Calculated properties

DFT-r2SCAN predicts that La2RhIn8 (P4/mmm, tetragonal) has a computed bandgap of 0.00 eV. DFT-PBEsol gives half-Heusler magnesium silver antimonide ((001) plane strained biaxially by +1.2%) a V/N of 22.8 Å3/atom. In experiments on unstrained MgAgSb (I-4c2), the volume is 22.27 Å³/atom (diffraction). BLYP predicts that GeSiN2O (Cc) has an electron effective mass m* of 0.51 m_e. PW91 gives ordered Hf0.25Zr0.75O2 (P-4m2, tetragonal) ((001) plane strained biaxially by +1.5%) a V/N of 11.7 Å3/atom. MACE-MPA-0 (machine-learned potential) predicts that TiAlO3 (R3c) has an elastic stiffness coefficient c44 of 74.76 GPa, a Poisson's ratio (Hill) of 0.319, an isotropic aggregate VP of 8.487 km/s, a S-wave velocity of the polycrystalline material of 4.375 km/s and an elastic Debye temperature θD of 685.7 K. DFT-PBEsol predicts that ordered Ge1.5Si1.5N4 (P-6, hexagonal) ((0001) plane strained biaxially by -2%) has a lattice parameter a of 7.677 Å, a lattice parameter c of 3.022 Å, a density of 4.459 g/cc, a mean nearest-neighbour distance of 1.748 Å, a shortest Ge–X distance (X in the first shell) of 1.808 Å and an ε⊥ (normal to the (0001) plane) of 0.935 %. DFT-r2SCAN predicts that ferroelectric lithium metatantalate (R3c, rhombohedral) (+0.75% axial strain in the [11-20] direction) has a min. optical phonon freq. at Γ (imag. as negative) of 143.0 cm⁻¹. DFT-PBEsol predicts that Sr2SeSO6 (Pm, monoclinic) (remark: doubtful) has a harmonic mean of the directional hole effective masses of 2.783 m_e. DFT-PBEsol predicts that ScInAlGaO6 (R3, rhombohedral) ((0001) plane strained biaxially by -0.75%) has a strain energy per atom of 1.678 meV atom⁻¹. PET-OMat-S (machine-learned potential) predicts that tetragonal strontium magnesium tungstate ((001) plane strained biaxially by +1%) (remark: without LO-TO splitting) has a highest-frequency Γ mode without LO–TO splitting of 806 cm⁻¹. In experiments on unstrained Sr2MgWO6 (I4/m), the highest zone-centre phonon is 857 cm⁻¹ (powder, Raman). GFN1-xTB (tight binding) gives WMo2ReS8 (P-6m2, hexagonal) (+2% axial strain in the [11-20] direction) a density of states N(E) averaged over approximately EF ± 0.4 eV of 0.205 states/eV per atom, a strain energy per atom of 2.512 meV atom⁻¹ and a σ (uniaxial, tension positive) of 2.320 GPa. optB88-vdW gives W2Mo2Se5Te3 (P3m1) a computed bandgap of 0.22 eV. DFT-PBEsol gives a 2D slab of HfSnS4 (+4.5% uniaxial strain along the shortest lattice vector, other dimensions fixed) a mean nearest-neighbour distance of 2.570 Å, a separation of the outermost nuclei along the surface normal of 2.861 Å, a shortest S–X distance (X in the first shell) of 2.566 Å and a longest center-to-vertex distance in the S coordination polyhedron of 2.595 Å. DFT (LDA) predicts that NaCl-type gallium(II) telluride has a density of states N(E) averaged over approximately EF ± 0.2 eV of 0.418 states/eV per atom and a Fermi-surface average of vF of 11.01 10⁵ m/s. PBEsol0 gives MgZnO2 (P-4m2) (-2% biaxial strain in the (001) plane) a computed Eg (direct) of 4.413 eV. Measurements on MgZnO2 (alloy, P63mc) find a band gap of 4.5 eV (film). DFT-r2SCAN gives ScGaY2N4 (P-42m) a computed bandgap of 0.95 eV. DFT-PBEsol predicts that Mg2Co3O5 (I-4m2, tetragonal) has a density of 4.567 g/cc, a mean nearest-neighbour distance of 1.924 Å, a lattice parameter a of 3.197 Å, a lattice parameter c of 21.73 Å and an avg. NN distance at the Co site (4 neighbors) of 1.911 Å. DFT-PBEsol predicts that ordered AlP0.4As0.6 (I-4m2, tetragonal) (+1% axial strain in the [100] direction) has a lattice parameter c of 27.82 Å, a density of 3.182 g/cc, a mean nearest-neighbour distance of 2.414 Å, a shortest P–X distance (X in the first shell) of 2.389 Å, a longest center-to-vertex distance in the P coordination polyhedron of 2.397 Å and a mean transverse normal strain of -0.264 %. DFT-PBE predicts that Ga3Al3AsP5 (P1, triclinic) has a lattice parameter a of 5.545 Å, a cell length b of 6.786 Å, a lattice parameter c of 7.840 Å, a density of 3.378 g/cc, a mean nearest-neighbour distance of 2.389 Å and a shortest P–X distance (X in the first shell) of 2.380 Å. DFT-PBEsol predicts that a 2D slab of CrFeBr6 (-1.6% in-plane biaxial strain) (remark: not the ground state) has a mean nearest-neighbour distance of 2.476 Å, a separation of the outermost nuclei along the surface normal of 2.902 Å, a shortest Fe–X distance (X in the first shell) of 2.515 Å and a longest center-to-vertex distance in the Fe coordination polyhedron of 2.515 Å. Stillinger-Weber (force field) gives ordered Cd0.5Zn0.5S (P63mc, hexagonal) ((10-10) plane strained biaxially by +2%) a strain energy per atom of 7.586 meV atom⁻¹ and a mean biaxial stress (tension positive) of 2.603 GPa. PW91 gives NbRu2Mn (Fm-3m, cubic) a formation energy per atom of -0.16 eV atom⁻¹. DFT-HSE06 gives Na3OCl (Pm-3m) (-2% biaxial strain in the (001) plane) a computed bandgap of 3.88 eV. DFT-r2SCAN predicts that LiNi3Cu3Sn (Amm2, orthorhombic) ((100) plane strained biaxially by -2.4%) has a V/N of 11.9 Å3/atom. DFT-PBE gives Mn2PBr (R3m, rhombohedral) (remark: not the ground state; doubtful) a formation energy per atom of -0.07 eV atom⁻¹. DFT (LDA) gives V3Fe3Co2 (P-4m2, tetragonal) (remark: doubtful: it includes the strain energy of another functional's geometry) a formation energy per atom of -0.09 eV atom⁻¹. DFT-PBEsol gives a sheet of TaWS2Se2 (-1.6% uniaxial strain in its plane, at right angles to a shortest lattice vector) a lateral strain ε_lat (in-plane) of 0.395 %. DFT (LDA) predicts that Ga2AlN3 (P3m1, trigonal) (P3m1 ordering, 17% unlike pairs) has a density of 5.353 g/cc, a mean nearest-neighbour distance of 1.904 Å, a lattice parameter a of 3.131 Å and a lattice parameter c of 15.24 Å. DFT-PBEsol gives ordered PbSe0.875Te0.125 (C2/m, monoclinic) a V/N of 28.9 Å3/atom. optB88-vdW gives WMoS2Te2 (P-6m2) a V/N of 22.4 Å3/atom. DFT-PBEsol gives InGaAsSb (Pm) a V/N of 28.4 Å3/atom. rev-vdW-DF2 gives alpha-GeSe (Pnma) (-3% biaxial strain in the (100) plane) a strain energy per atom of 14.89 meV atom⁻¹ and a mean biaxial stress (tension positive) of -3.555 GPa.